Simulation summary

## HfScTa2Ga2 (Imma)
DFT-PBEsol results
volume: 19 Å³ per atom

## Pb3Sn2Se5 (Immm)
PET-MAD-S 1.6 (machine-learned potential) results
volume: 29 Å³ per atom

## RbF$_2$ (I4/mmm)
WC results
volume: 19 Å³ per atom

## AlB2-type HfB$_2$ (P6/mmm), biaxially strained by +0.75% in the (10-10) plane
PET-MAD-S 1.6 (machine-learned potential) results
volume: 10 Å³ per atom
lab value: unstrained HfB2 (P6/mmm): volume = 9.90 Å³/atom (diffraction)

## ZrNbZn (I4mm)
PET-MAD-S 1.6 (machine-learned potential) results
volume: 18 Å³ per atom

## CaZnIn (C2/m)
r2SCAN+SOC results
volume: 24 Å³ per atom

## Sr$_2$Sc$_2$O$_5$ (C2/m), at 10 GPa
DFT-r2SCAN results
volume: 13 Å³ per atom

## InB2AlP4 (Pm)
DFT-r2SCAN results
volume: 17 Å³ per atom

## ordered Mg$_{0.25}$Hg$_{0.75}$S$_{0.75}$Te$_{0.25}$ (Pmn2$_1$)
DFT-PBEsol results
volume: 27 Å³ per atom

## ScMg$_3$AlO$_6$ (R3m)
MACE-MPA-0 (machine-learned potential) results
volume: 12 Å³ per atom

## Ag$_2$Cu$_2$Sn (I4mm)
DFT-PBEsol results
remark: doubtful: it relaxed to a cell whose proportions differ from the given one's by over 8%
volume: 16 Å³ per atom

## GaPOSe3 (P1)
DFT (LDA) results
volume: 22 Å³ per atom